compound  symmetry  theory  volume [Å³ per atom]  lab value
tetragonal CdZnSn2As4  I-4  HSE06+D3  25.7  -
aluminate sodalite Cd4Al6O12S  -  DFT (r2SCAN)  15.0  -
trigonal Ti3TaAl2C2  P3m1  DFT (r2SCAN)  13.9  -
double perovskite Sr2ZnMoO6  I4/m  DFT (r2SCAN)  12.4  volume 12.46 Å³/atom (diffraction)
cubic SnSe2  Pa-3  DFT (r2SCAN)  25.1  SnSe2 (P-3m1): volume 25.73 Å³/atom (diffraction)
rhombohedral Bi2SeS2  R3m  r²SCAN+rVV10  27.1  -
monoclinic Y3As2Te  C2/m  DFT (r2SCAN)  26.1  -
trigonal PtTe5  P-3m1  DFT (r2SCAN)  31.3  -
FeB2  Pnma  DFT (r2SCAN)  7.1  FeB2 (P6/mmm): volume 8.12 Å³/atom (diffraction)
Ti3GeO8  C222  DFT (r2SCAN)  11.2  -
tetragonal ZnIn2GeAs4  I-42m  r²SCAN+rVV10  25.1  -
orthorhombic La3GaGe3  Imm2  DFT (r2SCAN)  25.6  -
orthorhombic ZrNbBe2  Amm2  DFT (r2SCAN)  14.8  -
cubic Cd4OSe3  P-43m  DFT (r2SCAN)  25.1  -
monoclinic Sn2OF5  C2/m  DFT (r2SCAN)  14.3  volume 14.19 Å³/atom (293 K, diffraction)
B1 RbI  -  r²SCAN+rVV10  48.7  volume 49.21 Å³/atom (diffraction)
monoclinic SrCa3O4  C2/m  DFT (r2SCAN)  14.6  -
tetragonal Zn2GeSiAs4  I-4  DFT (r2SCAN)  22.0  -
cubic Ca6ZrSe8  Fm-3m  DFT (r2SCAN)  27.2  -
monoclinic Y3Zr2N4  C2/m  DFT (r2SCAN)  15.3  -
orthorhombic Al2GeO4  Ama2  DFT (r2SCAN)  13.8  -
tetragonal NbNi4  I4/m  DFT (r2SCAN)  11.7  -
cubic KMgBO3  P213  hybrid DFT (HSE06)  13.3  volume 13.30 Å³/atom (295 K, diffraction)
trigonal Cu2InAlO4  P-3m1  DFT (r2SCAN)  11.8  -